{"formula": "ScGaAl2N4", "sg": "Cm, no. 8", "xc": "PBEsol", "remark": "without LO-TO splitting", "maximum zone-center phonon frequency (no LO-TO splitting) [cm-1]": 706}
{"formula": "Ni4AgAl5", "sg": "P4/mmm, no. 123", "xc": "PBEsol", "remark": "without LO-TO splitting", "maximum zone-center phonon frequency (no LO-TO splitting) [cm-1]": 371}
{"formula": "LaSb2O4Br", "sg": "P4/mmm", "xc": "HSE06", "remark": "without LO-TO splitting", "maximum zone-center phonon frequency (no LO-TO splitting) [cm-1]": 539}
{"formula": "Ba2AgCuSb2", "sg": "P-6m2, no. 187", "xc": "PBEsol", "remark": "without LO-TO splitting", "maximum zone-center phonon frequency (no LO-TO splitting) [cm-1]": 173}
{"formula": "Y2Ga", "sg": "I4/mmm, no. 139", "xc": "PBEsol", "remark": "without LO-TO splitting", "maximum zone-center phonon frequency (no LO-TO splitting) [cm-1]": 154}
{"formula": "CoNi3Cu2Sn2", "sg": "Fmmm, no. 69", "case": "at 1.5 gigapascals", "xc": "r2SCAN", "remark": "without LO-TO splitting", "maximum zone-center phonon frequency (no LO-TO splitting) [cm-1]": 272}
{"formula": "platinum(II) sulfide", "sg": "P4_2/mmc, no. 131", "case": "-1.6% biaxial strain parallel to (110)", "xc": "PET-OMat-S (machine-learned potential)", "remark": "without LO-TO splitting", "maximum zone-center phonon frequency (no LO-TO splitting) [cm-1]": 463}
{"formula": "Cs2KCo3Se6", "sg": "C2/m", "xc": "HSE06", "remark": "without LO-TO splitting", "maximum zone-center phonon frequency (no LO-TO splitting) [cm-1]": 289}
{"formula": "AgIn2AsS2", "sg": "I-4m2, no. 119", "case": "at 1 gigapascals", "xc": "SevenNet-0 (machine-learned potential)", "remark": "without LO-TO splitting", "maximum zone-center phonon frequency (no LO-TO splitting) [cm-1]": 265}
{"formula": "Lu2TeS", "sg": "R3m, no. 160", "case": "in the Sc2TeS lattice", "xc": "PBEsol", "remark": "without LO-TO splitting", "maximum zone-center phonon frequency (no LO-TO splitting) [cm-1]": 362}
{"formula": "D022 VPt3", "sg": "I4/mmm, no. 139", "xc": "MACE-MPA-0 (machine-learned potential)", "remark": "without LO-TO splitting", "maximum zone-center phonon frequency (no LO-TO splitting) [cm-1]": 169}
{"formula": "SrCa3Zn6Ga2", "sg": "R3m", "xc": "r2SCAN", "remark": "without LO-TO splitting", "maximum zone-center phonon frequency (no LO-TO splitting) [cm-1]": 199}
{"formula": "chalcopyrite magnesium silicon arsenide", "case": "-0.8% biaxial strain parallel to (100)", "xc": "r2SCAN", "remark": "without LO-TO splitting", "maximum zone-center phonon frequency (no LO-TO splitting) [cm-1]": 398}
{"formula": "indium monosulfide", "sg": "Pnnm, no. 58", "case": "-4.5% biaxial strain parallel to (010), zero out-of-plane strain", "experiment": "unstrained InS (Pnnm): highest zone-centre phonon 317.6 cm⁻¹ (single crystal, 300 K, Raman scattering)", "xc": "PBEsol", "remark": "without LO-TO splitting", "maximum zone-center phonon frequency (no LO-TO splitting) [cm-1]": 319}
{"formula": "Sr3STe2", "sg": "P-3m1, no. 164", "xc": "PET-OMat-S (machine-learned potential)", "remark": "without LO-TO splitting", "maximum zone-center phonon frequency (no LO-TO splitting) [cm-1]": 199}
{"formula": "perovskite strontium ferrate(IV)", "case": "+3% biaxial strain parallel to (110)", "experiment": "unstrained SrFeO3 (cubic perovskite, Pm-3m): highest zone-centre phonon 559 cm⁻¹ (300 K, far-infrared ellipsometry)", "xc": "PBEsol", "remark": "without LO-TO splitting", "maximum zone-center phonon frequency (no LO-TO splitting) [cm-1]": 525}
{"formula": "Cs2SeF2Cl4", "sg": "I4/mmm", "case": "+0.75% uniaxial strain along [110]", "xc": "PET-MAD-S 1.6 (machine-learned potential)", "remark": "without LO-TO splitting", "maximum zone-center phonon frequency (no LO-TO splitting) [cm-1]": 434}
{"formula": "Ge5SiN8", "sg": "F-43m, no. 216", "xc": "PET-OMat-S (machine-learned potential)", "remark": "without LO-TO splitting", "maximum zone-center phonon frequency (no LO-TO splitting) [cm-1]": 814}
{"formula": "Cs2KAgF6", "sg": "Fm-3m, no. 225", "xc": "PBEsol", "remark": "doubtful: the cells may be in different spin or electronic states, so their differences needn't come from the stated change; without LO-TO splitting", "maximum zone-center phonon frequency (no LO-TO splitting) [cm-1]": 443}
{"formula": "PtIr2Cu3", "sg": "P-6m2, no. 187", "xc": "r2SCAN", "remark": "without LO-TO splitting", "maximum zone-center phonon frequency (no LO-TO splitting) [cm-1]": 237}
{"formula": "Ag2TlPO4", "sg": "I-42m, no. 121", "xc": "HSEsol", "remark": "without LO-TO splitting", "maximum zone-center phonon frequency (no LO-TO splitting) [cm-1]": 998}
{"formula": "ScIrCo4", "sg": "F-43m, no. 216", "xc": "PBEsol", "remark": "without LO-TO splitting", "maximum zone-center phonon frequency (no LO-TO splitting) [cm-1]": 360}
{"formula": "PbCdSe2", "sg": "R-3m", "case": "+2% uniaxial strain along [0001]", "xc": "r2SCAN", "remark": "without LO-TO splitting", "maximum zone-center phonon frequency (no LO-TO splitting) [cm-1]": 154}
{"formula": "BaTe", "sg": "Pm-3m", "case": "at 6 GPa", "xc": "r2SCAN", "remark": "without LO-TO splitting", "maximum zone-center phonon frequency (no LO-TO splitting) [cm-1]": 100}